[DFT (LDA)] CaF2-type Si₂Ni: computed band gap E_g = 0.0 eV
[DFT-r2SCAN] AlSc₂YN₄ [I4/mmm, #139]: computed band gap E_g = 0.8 eV
[LDA+SOC] tetragonal WSi₂ [I4/mmm, #139], [110] axis strained uniaxially by -2.4%: computed band gap E_g = 0.0 eV; vs experiment: WSi2 (hexagonal, P6222): band gap 0.4 eV (film, thermal gap from intrinsic region above 800 K, metastable phase, sheet resistivity vs temperature)
[DFT-PBE] InSc₂YN₄ [I4̄m2, #119], [001] axis strained uniaxially by -1%: computed band gap E_g = 0.7 eV
[rev-vdW-DF2] MoVS4 [P-6m2], +2% biaxial strain in the (0001) plane: computed band gap E_g = 0.0 eV
[HSE06@PBE] MgZn2S3 [P3m1]: computed band gap E_g = 3.5 eV
[DFT (LDA)] ScSb₃Se₂Te₄ [R3m, #160]: computed band gap E_g = 0.3 eV
[DFT-HSE06] FeMgBaH₆ [F4̄3m, #216]: computed band gap E_g = 3.1 eV
[GW (G₀W₀@PBE)] ScAlN2 [P4/mmm]: computed band gap E_g = 1.8 eV
[HSEsol] Sr₂NaSiCl [P4mm, #99]: computed band gap E_g = 0.0 eV
[mBJ] NbTaO₅ [Pm, #6], [001] axis strained uniaxially by -2%: computed band gap E_g = 3.0 eV
[GW (G₀W₀@PBE)] LuLaO₃ [P3m1, #156] (remark: doubtful: a single step from semilocal orbitals may not be sound here): computed band gap E_g = 5.3 eV; vs experiment: LuLaO3 (Pnma): optical gap 5.6 eV (at an unstated temperature, on a single crystal)